CoFe$_2$Ge (space group P4/mmm, tetragonal) (-0.5% equibiaxial strain in (100)) was studied in r²SCAN+rVV10, where its net magnetic moment μ equals 1.80 μB per atom. When unstrained CoFe2Ge (F-43m) is measured, the saturation moment per atom is 1.25 μB (polycrystal, 5 K, SQUID magnetometry at 5 T). Fe$_2$NiPt$_5$ (space group I4/mmm, tetragonal) was studied in LDA+SOC, where its net magnetic moment μ equals 1.06 μB per atom. Cd$_2$Mn$_5$Te$_7$ (space group R3m, rhombohedral) (in the Cd$_2$Zn$_5$Te$_7$ lattice) was studied in hybrid DFT (HSE06), where its net magnetic moment μ equals 1.79 μB per atom. Within DFT-PBEsol, Co$_3$Fe$_2$Ge (space group P$\bar{3}$m1, trigonal) (ε_[0001] = -3%, uniaxial) is found to have a net magnetic moment μ of 1.60 μB per atom. Within hybrid DFT (HSE06), Co$_4$LuYb (space group I$\bar{4}$m2, tetragonal) is found to have a net magnetic moment μ of 0.87 μB per atom. Within DFT (LDA), L10 IrMn (space group P4/mmm, tetragonal) (ε_[001] = +1.5%, uniaxial) is found to have a net magnetic moment μ of 0.00 μB per atom. antiperovskite Co$_4$N was studied in TASK, where its net magnetic moment μ equals 1.40 μB per atom. Within PBEsol+SOC, CuF$_6$O$_2$ (space group P$\bar{1}$, triclinic) (P = 1 GPa) is found to have a net magnetic moment μ of 0.11 μB per atom. F$_6$NiRh (space group R$\bar{3}$, rhombohedral) (-2.4% equibiaxial strain in (0001)) was studied in DFT-PBEsol, where its net magnetic moment μ equals 0.37 μB per atom. AgEuFSe (space group P4/nmm, tetragonal) (ε_[110] = +2%, uniaxial) was studied in DFT (r2SCAN), where its net magnetic moment μ equals 1.75 μB per atom. Within HSEsol, CrPt4 (space group I4/m) (remark: not the ground state) is found to have a net magnetic moment μ of 0.57 μB per atom. Co$_4$Si (space group I4/m, tetragonal) (-1.5% strain along [001], no Poisson relaxation) was studied in DFT (r2SCAN), where its net magnetic moment μ equals 1.26 μB per atom. Within TPSS, AgMnO$_2$ (space group C2/m, monoclinic) (+2% equibiaxial strain in (100)) (remark: not the ground state) is found to have a net magnetic moment μ of 1.00 μB per atom. Within WC, InNi$_3$ (space group P6$_3$/mmc, hexagonal) (+4.5% equibiaxial strain in (11$\bar{2}$0), other strain components zero) is found to have a net magnetic moment μ of 0.15 μB per atom. Within HSE12, Ni (space group Pm-3n) is found to have a net magnetic moment μ of 1.00 μB per atom. In the lab, Ni (fcc, Fm-3m) shows a saturation moment per atom of 0.606 μB (0 K). Within DFT (r2SCAN), RhCo4 (space group R-3m) is found to have a net magnetic moment μ of 1.64 μB per atom. Within DFT (r2SCAN), L12-ordered Fe$_3$Pt (+2.4% equibiaxial strain in (110), other strain components zero) is found to have a net magnetic moment μ of 2.38 μB per atom. As measured, unstrained Fe0.75Pt0.25 (Pm-3m) has a saturation moment per atom of 2.15 μB. CuFe$_2$Pd$_3$ (space group P4/mmm, tetragonal) (in the Fe$_2$Pd$_3$Au lattice) was studied in DFT (LDA), where its net magnetic moment μ equals 1.17 μB per atom. Within optB88-vdW, MnPbSr$_2$Te$_4$ (space group P2/m, monoclinic) is found to have a net magnetic moment μ of 0.62 μB per atom. L12 CrPd3 (space group Pm-3m) (+6.75% shear strain between [110] and [001]) was studied in DFT (LDA) (remark: not the ground state), where its net magnetic moment μ equals 0.62 μB per atom. LiFeO3 (space group R-3) was studied in hybrid DFT (HSE06), where its net magnetic moment μ equals 0.00 μB per atom. Within DFT-PBEsol, CrHfN$_3$Ti (space group Imm2, orthorhombic) is found to have a net magnetic moment μ of 0.33 μB per atom. Within DFT (r2SCAN), CoMo$_4$Nb (space group Cmmm, orthorhombic) is found to have a net magnetic moment μ of 0.39 μB per atom. BaMn$_2$Sn$_2$ (space group I4/mmm, tetragonal) was studied in HISS, where its net magnetic moment μ equals 0.00 μB per atom.